Computed values

## BeSiSb2(110) slab (space group No. 122), d_slab = 8.2 Å
DFT (LDA) results
IP: 4.85 eV

## Nb-Pt compound NbPt2 (space group No. 71)
DFT-r2SCAN results
lattice parameter along the a axis: 2.807 Å
cell length b: 3.969 Å
c-axis length: 8.521 Å
mass density: 16.90 g/cc
average distance from each atom to its closest neighbor: 2.802 Å
minimum interatomic distance: 2.801 Å
experiment: a = 2.801, b = 3.951, c = 8.459 Å (diffraction, on the paper's own axes)

## Nb7C3N4 (space group P-6m2), B substituting for C (site 2 of 2), 16.7% B
DFT-PBEsol results
average DOS within approximately ±0.4 eV of the Fermi level: 0.474 states/eV per atom

## α-V2O5(100) slab, d_slab = 3.5 Å
DFT (LDA) results
calculated Eg^dir: 2.498 eV
experiment: bulk V2O5 (Pmmn): smallest direct gap 2.3 eV (powder, diffuse reflectance)

## Pt-Co-Ni-Al compound Pt2CoNi4Al7 (space group No. 6)
TPSS results
average DOS within approximately ±0.4 eV of the Fermi level: 0.429 states/eV per atom
spin polarization near the Fermi level: -4.00 %
maximum local spin moment: 0.641 μB

## HgZnSeTe(110) slab (space group No. 31), d_slab = 7.7 Å
optPBE-vdW results
remark: doubtful: it includes the strain energy of another functional's geometry
E_surf: 0.39 J/m^2

## Y-Pt-In compound Y2Pt2In3 (space group No. 12)
DFT-PBEsol results
Debye temperature (elastic): 219.6 K

## Nb-Co-Cu compound NbCo2Cu (space group No. 225)
DFT-r2SCAN results
formation energy per atom: 0.04 eV per atom

## La6Sn2Te3S (space group P-1), Hf substituting for La (next to 2 S, 1 Sn and 3 Te), 1 in 18
DFT-PBEsol results
substitutional energy: 2.76 eV

## LiBa3SrB3N6 (space group R-3m)
PET-OMAD-S (machine-learned potential) results
GH: 35.56 GPa
E_VRH: 90.83 GPa
frequency of the highest optical mode at Γ in the computed cell: 1634 cm⁻¹
Poisson's ratio (Voigt–Reuss–Hill average): 0.277
aggregate compressional wave velocity VP: 5.029 km s⁻¹
aggregate shear-wave velocity VS: 2.792 km s⁻¹

## NaMgSb (sodium magnesium antimonide) (space group No. 129), Cd_Na center, 6.25% Cd-doped
r2SCAN+D4 results
remark: doubtful: the moment doesn't fit the electron count, so bands are partly filled on this k-mesh
calculated maximum bandgap in the neighbourhood of the Fermi energy: 0.438 eV
calculated electronic gap between occupied and empty levels: 0.000 eV

## OsTe2, (010) film, about 13 Å thick, with Se for the outermost Te
DFT-HSE06 results
calculated Eg^dir: 1.087 eV